DFT results

lanthanum gold oxide LaAuO2 (P-6m2, No. 187)
functional: HSE06
calculated energy gap: 0.00 eV

Pt2CoGe2 (Amm2), at 2.5 GPa
functional: PBEsol
D(E) averaged from about 0.2 eV below to about 0.2 eV above EF: 0.528 states/eV per atom

hafnium zirconium niobium nitride HfZrNbN3 (I4mm, No. 107), +0.8% (001) biaxial strain
functional: PBE
cell parameter a: 3.218 Å
c: 13.57 Å
crystal density: 9.560 g/cm3
mean nearest-neighbour distance: 2.219 Å
shortest bond length from N to its first coordination sphere: 2.154 Å
maximum first-shell N–neighbour separation r_max: 2.368 Å

copper silver aluminum selenide CuAgAl2Se4 (I-4, No. 82), +1% (001) biaxial strain
functional: MACE-MPA-0+D3(BJ) (machine-learned potential)
cell volume per atom: 22.9 Å^3/atom

Ga3PO7 (R3m), +3% biaxial strain in the (0001) plane
functional: PET-OMAD-S (machine-learned potential)
cell volume per atom: 11.5 Å^3/atom
experimental value: unstrained Ga3PO7 (R3m): volume = 11.06 Å³/atom (293 K, diffraction)

rutile GeO2 (P42/mnm), +0.75% uniaxial strain along [110]
functional: PBE
cell volume per atom: 9.8 Å^3/atom
experimental value: unstrained GeO2 (P42/mnm): volume = 9.23 Å³/atom (diffraction)

α-cristobalite silica, [110] axis strained uniaxially by +2%
functional: PBEsol
calculated smallest direct gap: 5.513 eV
experimental value: unstrained SiO2 (P42/mnm): optical gap = 8.75 eV (single crystal, 290 K, optical absorption threshold)

LiO4Ti2 spinel
functional: r2SCAN
D(E) averaged from about 0.4 eV below to about 0.4 eV above EF: 0.338 states/eV per atom

corundum-type indium oxide (R-3c, No. 167)
functional: PBE
cell volume per atom: 13.3 Å^3/atom
experimental value: volume = 12.61 Å³/atom (diffraction)

Cs2Pt3S2Se2 (Fmm2, No. 42), [100] axis strained uniaxially by +3%
functional: HSE06@PBE
calculated energy gap: 2.38 eV

lead lanthanum zirconium oxide PbLa2ZrO6 (P21/c, No. 14)
functional: PBE
calculated energy gap: 1.12 eV

intermetallic LiPt (P-6m2, No. 187)
functional: PBE
cell parameter a: 2.761 Å
crystal density: 12.06 g/cm3
mean nearest-neighbour distance: 2.642 Å
experimental value: a = 2.728, c = 4.226 Å (diffraction)

cesium strontium tin chloride Cs2SrSnCl6 (P4/mmm, No. 123)
functional: PBE
E_form: -2.09 eV atom⁻¹

MoVP2I2 (P-6m2), at 1.5 GPa
functional: PBEsol
remark: doubtful
net magnetic moment μ: 0.00 μB/atom

yttrium vanadium arsenide YVAs2 (P4/mmm, No. 123), +3% (001) biaxial strain
functional: LDA
net magnetic moment μ: 0.00 μB/atom

cadmium zinc telluride Cd2ZnTe3 (I-4m2, No. 119), [001] axis strained uniaxially by -3%
functional: HSE06@PBE
calculated energy gap: 1.60 eV

intermetallic Sc9W4Co (P63/mmc, No. 194)
functional: PBE
cell volume per atom: 20.4 Å^3/atom

Zn4SnGeSi2N8 (P1)
functional: PBEsol
cell volume per atom: 11.3 Å^3/atom

potassium lanthanum zirconium oxide KLaZr2O6 (P4/mmm, No. 123), under 2.5 GPa pressure
functional: PET-OMAD-S (machine-learned potential)
cell volume per atom: 13.9 Å^3/atom

S2SeZn3 (Imm2, No. 44)
functional: PBE0@PBE
calculated smallest direct gap: 3.650 eV

Ag2O4PbSi (Pmmm, No. 47)
functional: PBE+D3
cell volume per atom: 12.9 Å^3/atom

ordered Sn0.125Ge0.125Si0.75 (R3m, No. 160)
functional: RPBE
E_form: 0.08 eV atom⁻¹

B3 magnesium oxide
functional: vdW-DF2
cell volume per atom: 12.7 Å^3/atom
experimental value: MgO (Fm-3m): volume = 9.35 Å³/atom (300 K, diffraction)

ZrSi5N8 (R-3m)
functional: PBE
crystal density: 4.314 g/cm3
mean nearest-neighbour distance: 1.858 Å
cell parameter a: 5.689 Å
c: 14.16 Å
average distance from the Zr site to its 6 nearest neighbors: 2.101 Å

ReO3-type tungsten trioxide
functional: PBE
calculated smallest direct gap: 1.693 eV
experimental value: WO3 (P21/c): smallest direct gap = 3.5 eV (direct optical gap, photoelectrochemical)

MoRhNi2 (P3m1)
functional: SevenNet-0 (machine-learned potential)
B0: 265 GPa

zinc-blende magnesium sulfide
functional: SCAN
cell volume per atom: 22.4 Å^3/atom
experimental value: MgS (Fm-3m): volume = 17.61 Å³/atom (diffraction)

intermetallic NiCu2Al (P2/m, No. 10), +3.6% biaxial strain in (010), no Poisson relaxation
functional: PBEsol
D(E) averaged from about 0.2 eV below to about 0.2 eV above EF: 0.463 states/eV per atom
mean Fermi velocity ⟨vF⟩: 5.215 10⁵ m/s
ΔE vs. the undeformed cell: 30.68 meV/atom
average in-plane stress (tensile positive): 11.02 GPa

SnSi3 (Fmm2), +3.6% shear strain between [100] and [001]
functional: LDA
ΔE vs. the undeformed cell: 4.088 meV/atom
σ_shear: 1.525 GPa

SnF2 (stannous fluoride) (P41212, No. 92), [100] axis strained uniaxially by +1.6%
functional: LDA
remark: doubtful: it includes the strain energy of another functional's geometry
ΔE vs. the undeformed cell: 1.907 meV/atom

cubic perovskite barium zirconate
functional: RPBE
cell volume per atom: 15.6 Å^3/atom
experimental value: volume = 14.73 Å³/atom (diffraction)

ordered Ta0.75Nb0.25C (Cmmm, No. 65), [001] axis strained uniaxially by -3%
functional: PBE
cell volume per atom: 11.1 Å^3/atom